Simulation summary

We ran PBE on Pb2ZrTiO6 [#25] ((010) in-plane biaxial strain of +2.4%, no out-of-plane cell relaxation) (remark: doubtful) and found that its electron effective mass is 0.55 m₀.

We ran r2SCAN on NaAuO [Pnma] (at 8 GPa) and found that its a-axis lattice constant is 6.837 Å, its b-axis lattice constant is 2.925 Å, its lattice parameter c is 7.925 Å, its mass density is 9.889 g/cc, its nearest-neighbor distance averaged over all atoms is 2.164 Å and its mean Au-site bond distance (CN = 3) is 2.303 Å.

We ran PBEsol on ScInN2 [#123] and found that its GH is 120.8 GPa, its polycrystalline Young's modulus (Hill) is 300.1 GPa, its elastic constant C11 is 381.7 GPa, its elastic constant C12 is 83.45 GPa and its elastic constant C13 is 127.1 GPa.

When SnWSe4 [P2/m] (at 4 GPa) is calculated with vdW-DF-C09, the density of states within about 0.2 eV of the Fermi energy is 0.394 states/eV per atom.

We ran SevenNet-0 (machine-learned potential) on CsLaCl4 [#166] (pressure: 1.5 GPa) and found that its minimum optical phonon frequency ω_min at the Γ point (imaginary modes negative) is 45.53 1/cm.

When Hf5Ga3 [#193] (+1.2% biaxial strain parallel to (0001)) is calculated with PBEsol, the density of states within about 0.4 eV of the Fermi energy is 0.737 states/eV per atom, the E_strained − E_unstrained is 4.735 meV atom⁻¹ and the direction-averaged in-plane stress σip (positive for tension) is 3.346 GPa.

We ran HSE06@PBE on a sheet of BiSbTe3 (-3% biaxial strain in its plane) and found that its calculated minimum direct energy gap is 1.499 eV.

When MgGe3Cd2O6 [#99] (pressure: 3 GPa) is calculated with LDA (remark: doubtful), the directionally averaged hole effective mass (harmonic mean) is 1.079 m₀.

When LaFe4P12 [#204] is calculated with PW91, the calculated band gap is 0.00 eV. In experiments on it, the band gap is 0 eV (a metal, no gap).

We ran r2SCAN on Cu2CrGeO5 [#129] and found that its highest spin moment of any atom is 2.810 Bohr magnetons.

When W3GaC [Pm-3m] is calculated with r2SCAN, the density of states within about 0.2 eV of the Fermi energy is 0.508 states/eV per atom.

We ran PBE0@PBE on Al3PAs2 [#9] and found that its calculated band gap is 2.77 eV.